DFT results

- HfZrSn2Se8, 2D sheet: DFT-PBE (remark: doubtful: the cell and its end members may not have kept one structure) mixing energy relative to isostructural Hf3ZrSe8 and ZrSn3Se8 sheets 20.20 meV atom⁻¹
- NaAlSi (P4/nmm), (100) surface, 6.1 Å film: MACE-MPA-0 (machine-learned potential) surface energy 0.67 J/m^2
- NbP (P-6m2), (11-20) surface, 8.2 Å film: MS2 computed VBM–CBM gap 0.00 eV [observed: bulk NbP (I41md): band gap = 0 eV (a metal, no gap)]
- HgMg3S2Te2(11-20) slab (No. 156), 4.3 Å thick: DFT-PBEsol electron affinity 3.28 eV
- Sc2InN3 (No. 139): PET-OMat-S+D3(BJ) (machine-learned potential) V/N 11.7 Å3/atom
- AlGaAs2 (No. 123): SCAN density of states N(E) averaged over approximately E_F ± 0.4 eV 0.422 states/eV per atom, mixing enthalpy with respect to Fm-3m AlAs and Fm-3m GaAs 1.062 meV atom⁻¹
- hexagonal gallium monophosphide: DFT-PBE computed VBM–CBM gap 1.29 eV [observed: GaP (P63mc): band gap = 2.19 eV (nanostructure, film, 10 K, photoluminescence excitation)]
- Zr2PtZn (No. 99): DFT (LDA) density of states N(E) averaged over approximately E_F ± 0.4 eV 0.590 states/eV per atom
- SnGe3Te4(010) slab (No. 8), 4.2 Å thick: MS2 electron affinity 4.03 eV
- TaMoS4 (No. 187), W_Mo, biaxial ε_∥ = +1% on (0001), doping level 1/4: DFT (LDA) density of states N(E) averaged over approximately E_F ± 0.4 eV 0.340 states/eV per atom
- Ca4F6BrCl (Pm): DFT-PBE average electron effective mass 0.58 m_e
- KLaTi2O6 (No. 38), N_O (site 3 of 3), 1-in-18 replacement: DFT-PBE (remark: doubtful) largest local magnetic moment (spin contribution) 0.481 Bohr magnetons
- WMo2S6 (Cm), sheet, 2 layers: DFT-PBEsol (remark: doubtful) ionisation energy 5.37 eV
- hexagonal close-packed strontium: DFT-r2SCAN V/N 57.0 Å3/atom [observed: Sr (Fm-3m): volume = 56.32 Å³/atom (diffraction)]
- InGaSe2 (No. 6), Cd_Ga (site 3 of 4), 1-in-8 replacement: PET-MAD-S 1.6+D3(BJ) (machine-learned potential) substitution energy 0.43 eV
- MnReS4 (No. 2), 2D sheet, 1 layer thick: PBE+D3(BJ) electron affinity 4.75 eV